First-principles data

Cu2As (P4/nmm, #129), neutral Cu_{i}, 24-atom cell, Cu-rich by GGA-PBEsol -> defect formation enthalpy ΔHf 0.95 eV
ordered GaSb0.25P0.75 (P-43m, #215) by PBEsol+D3(BJ)-ATM -> ΔEf -0.24 eV atom⁻¹
ordered Hf1.5Ti0.5CN (1 1 0) (P4mm, #99), 6.8 Å film by r²SCAN -> electron work function 2.95 eV
Ru2CoNi (Pmmm), (110) surface, 8.4 Å film by GGA-PBEsol -> surface energy σ 2.51 J/m^2
ordered Hg0.5Zn0.5S0.5Se0.5 (11-20) (P3m1, #156), 6.0 Å film by GGA-PBE (remark: doubtful: it includes the strain energy of another functional's geometry) -> surface energy σ 0.18 J/m^2
Ti2GeSi3 (C222), Ga substituting for Si (site 1 of 3), 16.7% Ga by DFT-LDA -> DOS near EF (about ±0.4 eV) 0.461 states/eV per atom
CaMgO4 (P2_1/c, #14) by GGA-PBEsol -> length of lattice vector a 5.111 angstrom, b-axis length 5.013 angstrom, unit-cell parameter c 5.168 angstrom, density 3.220 g/cc, nearest-neighbor distance averaged over all atoms 1.717 angstrom, β (conventional cell) 91.15 degrees
KSrCO3F (P-6m2, #187) by r²SCAN -> cell volume per atom 16.0 Å³/atom [observed: volume = 16.07 Å³/atom (293 K, diffraction)]
PbSiN2 (P3m1), sheet, 2 layers by PBE+D3 (remark: doubtful) -> electron work function 5.83 eV
ordered GaP0.4As0.4Sb0.2 (Cm, #8) by PET-MAD-S 1.6 (machine-learned potential) -> bulk modulus B0 65 GPa
ordered WS0.5Se1.5 (Pmc2_1, #26) by r2SCAN+D3(BJ) -> directionally averaged hole effective mass (harmonic mean) 0.778 mₑ
SrCaGe (0 0 1) (Pnma, #62), 18.4 Å film by PBEsol+D3(BJ) -> E_vac − E_VBM 1.65 eV
Ga2Al4PAs5 (P3m1, #156), neutral V_{As} (site 2 of 5), 36-atom cell by GGA-PBE (remark: doubtful) -> net spin magnetisation per cell 0.002 μB, maximum site-projected spin moment 0.000 μB
ordered In0.5Ga0.5N (I-42d, #122), Cd_{Ga}, 1 in 8 by HSE -> calculated E_gap (HOMO-LUMO) 0.000 eV, maximum site-projected spin moment 0.182 μB
θ-tantalum nitride (11-20) (P-6m2, #187), 10.2 Å film by rev-vdW-DF2 -> DOS near EF (about ±0.2 eV) 0.419 states/eV per atom
Na5Li3O4 (P-43m) by AM05 -> conduction-band effective mass 0.42 mₑ